DFT results

TiMn2Fe5 (space group I4/mmm, tetragonal), under biaxial strain of -3% in the (001) plane / PBEsol (remark: doubtful: it relaxed to a cell whose proportions differ from the given one's by over 8%) / volume 11 Å^3/atom
ZrSiO4 (space group Cmmm) / rigid-ion Morse (force field) / volume 11 Å^3/atom [experiment: ZrSiO4 (I41/amd): volume = 10.91 Å³/atom (diffraction)]